Computed values

When inverse perovskite InTi3C is calculated with DFT (PBEsol), the crystallographic density Dx is 6.062 g/cm^3, the mean nearest-neighbour (NN) spacing is 2.274 Å, the lattice constant a is 4.200 Å and the average nearest-neighbor distance at the 12-coordinate In site is 2.970 Å. When it is measured, a = 4.199 Å (perovskite).
When zinc-blende BP (F-43m, no. 216) (at 6 GPa) is calculated with DFT-LDA, the volume per atom is 10.9 Å³/atom. Experimentally, BP (F-43m) at ambient pressure has a volume of 11.77 Å³/atom (diffraction).
We ran DFT (r2SCAN) on InB3N4 (P-43m, no. 215) and found that its hole effective mass mh* harmonically averaged over directions is 0.938 m_0.
When InCuPd2 (P3m1, no. 156) is calculated with DFT (r2SCAN), the ab-plane ρ × λ is 9.700 10⁻¹⁶ Ω m² and the product of resistivity and electron mean free path along the c direction is 16.50 10⁻¹⁶ Ω m².